Computed values

Q: What does GGA-PBE give for rhombohedral Cs₅AuTe₂ (space group R3̄m)?
A: The ΔE_f is -0.84 eV/atom.

Task: estimate the r2SCAN+U result for tetragonal NaNiInF₆ (space group P4₂nm).
Answer: theoretical density 4.43 g/cm^3 and formation energy ΔE_cp relative to the most competing phases 4 meV/atom

Q: What does GGA-PBE give for Lu2Fe3Co (space group R-3m)?
A: The net spin moment is 1.08 μB/atom.

Task: estimate the r2SCAN+rVV10 result for Y(OH)Se·H2O (space group Pma2).
Answer: ΔE_f -1.69 eV/atom

Task: estimate the GGA-PBE result for monoclinic La₂Pt₃Bi (space group P2₁/m) (nonmagnetic calculation).
Answer: theoretical bandgap energy 0.00 eV

Task: estimate the r²SCAN result for trigonal Ba₂Be₃O₅ (space group P3̄c1).
Answer: net spin moment 0.00 μB/atom

Task: estimate the HSE result for tetragonal chromium orthoniobate (space group I4₁md).
Answer: theoretical bandgap energy 3.53 eV
When CrNbO4 (alloy, P42/mnm) is measured, the band gap is 2.39 eV (UV-vis diffuse reflectance).

Task: estimate the r²SCAN result for rhombohedral Pb₃WO₆ (space group R3̄).
Answer: theoretical density 9.01 g/cm^3 and cohesive energy 5.03 eV/atom

Task: estimate the GGA-PBEsol result for W2Mo2TcN3 (space group P3m1) (remark: metallic, and in good metals electrons carry most of the heat).
Answer: average sound velocity v_m 4.11 km s⁻¹, longitudinal sound velocity along the fastest direction 7.54 km s⁻¹, minimum acoustic velocity v_min over all propagation directions 3.37 km s⁻¹, longitudinal acoustic impedance of the polycrystalline aggregate 88.0 MRayl and Cahill minimum thermal conductivity κ_min at 300 K 1.27 W m⁻¹ K⁻¹

Task: estimate the HSE result for orthorhombic Tl₂HgF₄ (space group Cmmm).
Answer: theoretical smallest direct band-gap energy E_g,dir 3.59 eV

Task: estimate the r2SCAN+rVV10 result for Tl2GeS3 (space group P-1).
Answer: average volume per atom 26.4 Å^3/atom

Q: What does GGA-PBE give for BeAl2O4 (space group P-4)?
A: The net spin moment is 0.00 μB/atom.

Q: What does r²SCAN give for orthorhombic LiCaF₃ (space group Cmcm)?
A: The net spin moment is 0.00 μB/atom.

Q: What does GGA-PBE give for orthorhombic cobalt diphosphide (space group Pnnm) (nonmagnetic calculation)?
A: The theoretical density is 5.10 g/cm^3, the cohesive energy is 4.53 eV/atom and the DOS at the Fermi level is 0.32 per eV per atom.
In the lab, CoP2 (monoclinic, P21/c) shows a density of 5.08 g/cm³ (300 K).

Q: What does r²SCAN give for orthorhombic W₂Re₄BeB₂ (space group Pbcn)?
A: The theoretical density is 17.69 g/cm^3, the formation energy ΔE_cp relative to the most competing phases is 16 meV/atom, the cohesive energy is 7.20 eV/atom and the DOS at the Fermi level is 0.47 per eV per atom.

Q: What does HSE give for CuScW2O8 (space group C2/c)?
A: The net spin moment is 0.00 μB/atom.

Task: estimate the r²SCAN result for hexagonal SrNb₃O₆ (space group P6₃22).
Answer: net spin moment 0.00 μB/atom

Task: estimate the r2SCAN+U result for trigonal LiMnWCl₆ (space group P312) (remark: the magnetic order is undecided).
Answer: highest magnetic moment on any atom 4.49 μB, saturation magnetisation μ_0M_s 0.00 T and magnetic energy difference ΔE = E_other − E_FM (lowest-energy other order) -7.7 meV per magnetic atom

Q: What does r2SCAN+rVV10 give for Cs2RbAu(N3)2 (space group C2/m)?
A: The net spin moment is 0.00 μB/atom.

Q: What does r2SCAN+rVV10 give for G-phase Mn₆Ni₁₆Si₇?
A: The ΔE_f is -0.52 eV/atom.

Task: estimate the r²SCAN result for TiWO4 (space group I41md).
Answer: net spin moment 0.00 μB/atom

Q: What does a learned potential, quasi-harmonic to first order, on a structure that the potential relaxed and DFT didn't give for orthorhombic silicon diphosphide (space group Pmc2₁)?
A: The direction-averaged linear CTE at 300 K (MLIP) is 5.7 ×10⁻⁶ K⁻¹, the mean linear thermal expansion coefficient from 300 to 1000 K predicted by a machine-learning potential is 6.4 ×10⁻⁶ K⁻¹, the MLIP-predicted mode-averaged Gruneisen parameter at T = 300 K is 0.27, the α_V K_T (300 K, ML potential) is 0.43 MPa/K, the a-axis CTE at 300 K (MLIP) is 3.6 ×10⁻⁶ K⁻¹ and the linear thermal expansivity parallel to b at T = 300 K (machine-learned force field) is 9.0 ×10⁻⁶ K⁻¹.

Q: What does r²SCAN give for Tl2Ti4O9 (space group C2/m)?
A: The ΔE_f is -2.83 eV/atom.

Q: What does HSE give for rhombohedral HgPtSe₃ (space group R3̄)?
A: The theoretical bandgap energy is 1.13 eV.

Q: What does r2SCAN+U give for monoclinic MnScO₃ (space group P2₁/c)?
A: The theoretical density is 4.66 g/cm^3.
Experimentally, MnScO3 (hexagonal, LuMnO3 type, P63cm) has a density of 4.48 g/cm³ (X-ray).

Q: What does r²SCAN give for rhombohedral KRuO₃ (space group R3̄m)?
A: The theoretical density is 4.59 g/cm^3, the formation energy ΔE_cp relative to the most competing phases is 27 meV/atom and the cohesive energy is 4.54 eV/atom.

Task: estimate the rev-vdW-DF2 result for tetragonal IrSeI (space group P4₂/mmc).
Answer: theoretical bandgap energy 0.00 eV

Task: estimate the r2SCAN+U, with Eu²⁺ and U = 5 eV result for tetragonal Eu₂IrH₅ (space group I4mm).
Answer: r2SCAN+U energy of the lowest unoccupied 4f state 8.9 eV and r2SCAN+U energy of the highest occupied 4f state -1.5 eV

Task: estimate the r2SCAN+rVV10 result for orthorhombic CsHg₃Cl₅ (space group Cmcm).
Answer: average volume per atom 29.1 Å^3/atom

Q: What does the RPA on the volume (on PBEsol's orbitals) give for rhombohedral sodium aluminum hexafluoride (space group R3)?
A: The V_RPA is 12.14 Å^3/atom.
When Na3AlF6 (P21/c) is measured, the volume is 11.74 Å³/atom (diffraction).

Q: What does GGA-PBE give for orthorhombic Na₂ZnS₂ (space group Ibam)?
A: The theoretical density is 2.70 g/cm^3, the formation energy ΔE_cp relative to the most competing phases is 7 meV/atom and the cohesive energy is 2.87 eV/atom.

Task: estimate the r2SCAN+U result for Li2NiGaO4 (space group P-1).
Answer: net spin moment 0.00 μB/atom